compound & symmetry & system & lab value & theory & result \\
\hline
Al$_{2}$CuNi & P$\bar{6}$m2 & lattice parameters set to AgCuAl$_{2}$ values & - & RPBE & density of electronic states g(E) within roughly 0.2 eV on either side of the Fermi level 0.448 states/eV per atom \\
niccolite (AsNi) & - & under 10 GPa pressure & AsNi (P63/mmc) at ambient pressure: melting point 1241 K & DFT-PBEsol & density of electronic states g(E) within roughly 0.2 eV on either side of the Fermi level 0.492 states/eV per atom; mean carrier speed at the Fermi energy 6.166 10⁵ m/s; melting point 1288 K \\
L12 Fe3Ga & Pm-3m & - & Fe3Ga (Fm-3m): ordered moment 2.5 μB (for Fe) & revPBE & density of electronic states g(E) within roughly 0.2 eV on either side of the Fermi level 0.438 states/eV per atom; mean carrier speed at the Fermi energy 2.789 10⁵ m/s; spin polarization near E$_{F}$ -52.70 %; largest local spin magnetic moment μ$_{spin}$ 2.402 μ_B \\
PdNiIn3 & P3m1 & +1.5% uniaxial strain along [11-20] & - & WC & density of electronic states g(E) within roughly 0.2 eV on either side of the Fermi level 0.312 states/eV per atom \\